Simulation summary

Ge$_2$SnSeTe$_2$ [Immm, No. 71] by HSE06 → calculated band gap 0.3 eV
Y-Ru-Ni compound Y$_4$RuNi$_3$ [I4/mmm, No. 139], I4/mmm order with 50% unlike pairs by HSE06 → calculated band gap 0.0 eV
Ti-Cu-Ni compound Ti$_4$CuNi [P4/mmm, No. 123] by r2SCAN+rVV10 → calculated band gap 0.0 eV
ferroelectric lithium metatantalate, +2.25% shear strain between [0001] and [11-20] by PBEsol → calculated band gap 3.7 eV [lab value: unstrained LiTaO3 (R3c): band gap = 4.7 eV]
C6H4BrNO [P21] by HSE06+D3(BJ) → calculated band gap 2.2 eV
Cd$_3$GeO [Pm-3m, No. 221], on the lattice of Ca3GeO by HSE06 → calculated band gap 0.0 eV
C$_2$H$_2$Cl$_4$ [P2$_1$/c, No. 14], at 1 GPa by MN12-SX → calculated band gap 6.7 eV
La-Au-In compound LaAu$_4$In$_3$ [P4/mmm, No. 123] by HISS → calculated band gap 0.0 eV
Ag3AlGa2S6 [P31c], +0.8% uniaxial strain along [11-20] by r2SCAN → calculated band gap 1.5 eV
zinc mercury sulfide ZnHg$_2$S$_3$ [Cc, No. 9] by r2SCAN0 → calculated band gap 2.0 eV
Sr2YTaO6 [P21/c], at 8 GPa by optB88-vdW → calculated band gap 4.0 eV [lab value: Sr2YTaO6 (P21/c) at ambient pressure: optical gap = 4.7 eV (at room temperature, from the onset of optical absorption)]
zinc nickel bromide ZnNi$_2$Br$_6$ [P-31m, No. 162], on the lattice of CdNi2Br6 by DD-r2SCANH → calculated band gap 4.1 eV
magnesium gallium sulfide [R3m, No. 160] by LDA → calculated band gap 0.5 eV
NbVZr$_2$Ti$_4$As$_4$ [Amm2, No. 38] by HSE06 → calculated band gap 0.0 eV
Sc$_4$SbS$_2$ [Cmcm, No. 63], -4.5% biaxial strain in the (001) plane, other dimensions held by r2SCAN → calculated band gap 0.0 eV
AlB2-type CrB2 [P6/mmm], +2% biaxial strain in the (0001) plane by AM05 → calculated band gap 0.0 eV [lab value: unstrained CrB2 (P6/mmm): band gap = 0 eV (a metal, no gap)]
platinum silver fluoride PtAgF$_6$ [R-3, No. 148], at 8 GPa by PBEsol → calculated band gap 0.0 eV
mercury cadmium telluride Hg$_2$Cd$_3$Te$_5$ [R3m, No. 160], -1% biaxial strain in the (11-20) plane by HSE06 → calculated band gap 0.7 eV
ZrSiC2 [P3m1] by LDA → calculated band gap 0.3 eV
scandium ruthenium telluride Sc$_6$RuTe$_2$ [P-62m, No. 189] by PBEsol → calculated band gap 0.0 eV
silicon(IV) selenide [Ibam, No. 72], at 6 GPa by PBEsol+D3(BJ) → calculated band gap 1.1 eV [lab value: SiSe2 (phase not stated) at ambient pressure: band gap = 2.4 eV]
ZrTi2PtSi4 [Pm], +1.6% biaxial strain in the (001) plane by r2SCAN+rVV10 → calculated band gap 0.0 eV
yttrium scandium aluminum nitride YScAlN$_3$ [Imm2, No. 44] by HSE06 → calculated band gap 1.6 eV
calcium zinc oxide CaZn$_2$O$_3$ [P3m1, No. 156], at 6 GPa by GW (G0W0@PBE) → calculated band gap 2.5 eV